- Cs2NiO3 (space group Cmcm): HSE06 net magnetization 0.0 μB per atom
- Ca4SiO2 (space group P2/m): r²SCAN (remark: the magnetic order is undecided) net magnetization 0.0 μB per atom
- Nd$_{2}$NiPtO$_{6}$ (space group P2$_{1}$/c, #14): HSE06 (remark: 4f levels left out) calculated minimum direct band gap 3.54 eV
- NaCu$_{2}$VO$_{4}$ (space group I-42m, #121), (112) facet: r²SCAN+U+rVV10 surface formation energy 0.8 J m-2
- Fe$_{8}$C (space group I4/mmm, #139): r²SCAN net magnetization 2.2 μB per atom
- Mg$_{2}$WFe (space group F-43m, #216): r²SCAN net magnetization 0.0 μB per atom
- Ni$_{3}$Pt$_{4}$ (space group I4/mmm, #139): r²SCAN enthalpy of formation -0.1 eV per atom
- K2V3O8 (space group P4bm): HSE06 calculated minimum direct band gap 3.12 eV, ρ$_{calc}$ 2.79 g/cm3 [measured: optical gap = 0.5 eV (in the basal plane, ab-plane reflectance with Kramers-Kronig analysis)]
- Zn3AlCrN4 (space group P2/m): r²SCAN calculated minimum direct band gap 1.96 eV
- Bi$_{2}$Mg$_{9}$Te$_{6}$ (space group C2, #5), light: 520, lifetime: 1, gap: HSE06, bands: semilocal: a photovoltaic cell's simulation (drift-diffusion, with HSE06's gap and AMSET on r²SCAN's bands) PCE under a 520 nm laser 43.6 %, open-circuit voltage (V$_{OC}$) at a laser wavelength of 520 nm 1.27 V, short-circuit current per unit incident power under 520 nm laser illumination 410 mA/W, fill factor under 520 nm laser illumination 84 %
- Al$_{5}$GeV$_{3}$SiO$_{16}$ (space group P1, #1): HSE06 mean atomic volume 9 A^3/atom
- BaZrNbSe$_{5}$ (space group P-1, #2): r²SCAN mean atomic volume 29 A^3/atom
- Ta$_{6}$BiSb (space group Pm-3, #200), (110) facet: r²SCAN surface formation energy 1.6 J m-2
- Ca3Sn3O4 (space group R-3m): r²SCAN net magnetization 0.0 μB per atom
- NbV3Cr4Al4 (space group P-3m1), (11-20) surface: r²SCAN vacuum work function 4.5 eV
- B4C (space group Cc): r²SCAN ρ$_{calc}$ 2.54 g/cm3, energy relative to the most stable decomposition products -39 meV/atom, cohesive energy 6.60 eV per atom [measured: B4C (R-3m): density = 2.51 g/cm³ (ceramic, sintered); B4C (rhombohedral, R-3m): cohesive energy = 6.36 eV per atom (atomization energy from thermochemical data at 298 K)]
- TiMoPt$_{2}$ (space group Cmcm, #63): r²SCAN ρ$_{calc}$ 14.57 g/cm3, energy relative to the most stable decomposition products 37 meV/atom, cohesive energy 6.12 eV per atom, D(E$_{F}$) 0.44 per eV per atom
- Dy$_{2}$PdGeO$_{6}$ (space group P2$_{1}$/c, #14): r²SCAN ρ$_{calc}$ 8.32 g/cm3, energy relative to the most stable decomposition products 77 meV/atom
- ScNbOSe$_{3}$ (space group P-1, #2): r²SCAN+rVV10 enthalpy of formation -1.8 eV per atom
- alpha-nickel(II) orthosilicate: PBEsol+DMFT at 600 K magnetic-ion contribution to the states at the poorer edge of that gap 0.00 %
- BiRuF$_{7}$ (space group I4/m, #87): r²SCAN+rVV10 (remark: the magnetic order is undecided) maximum atomic magnetic moment μ$_{max}$ 1.15 Bohr magnetons, μ$_{0M}$ 0.18 T
- Fe13Si2 (space group P-1), (01-1) surface: r²SCAN vacuum work function 4.0 eV
- PdSi$_{3}$ (space group P2$_{1}$/m, #11): r²SCAN enthalpy of formation -0.2 eV per atom
- silicon nitride (space group I-42m, #121): r²SCAN+rVV10 calculated minimum direct band gap 3.94 eV [measured: Si3N4 (Fd-3m): band gap = 4.85 eV (powder, soft X-ray emission and absorption)]
- Nb2Rh2B3 (space group Pnma): r²SCAN mean atomic volume 12 A^3/atom
- CaIrO3-type NaCoF$_{3}$: r²SCAN+U mean atomic volume 11 A^3/atom [measured: NaCoF3 (Pnma): volume = 11.83 Å³/atom (293 K, diffraction)]
- nickel monosulfide (space group P6$_{3}$/mmc, #194): r²SCAN maximum atomic magnetic moment μ$_{max}$ 1.22 Bohr magnetons, μ$_{0M}$ 0.00 T, min(E$_{non}$-FM) − E$_{FM}$ -268 meV per magnetic atom [measured: NiS (NiAs type, P63/mmc): ordered moment = 1.7 μB (for Ni, low-temperature phase, approximate)]
- Al2GeO5 (space group Pnnm): r²SCAN+U ρ$_{calc}$ 3.80 g/cm3
- SiSeBr$_{2}$ (space group Pna2$_{1}$, #33): HSE06 calculated minimum direct band gap 4.72 eV
- Ti$_{2}$NbAl$_{2}$ (space group Imm2, #44): r²SCAN enthalpy of formation -0.3 eV per atom
- NiPd$_{3}$O$_{4}$ (space group P2/m, #10): r²SCAN+U+rVV10 calculated bandgap 0.0 eV
- W$_{2}$CuSn (space group P3, #143): r²SCAN ρ$_{calc}$ 11.97 g/cm3, energy relative to the most stable decomposition products 70 meV/atom, cohesive energy 5.70 eV per atom, D(E$_{F}$) 0.34 per eV per atom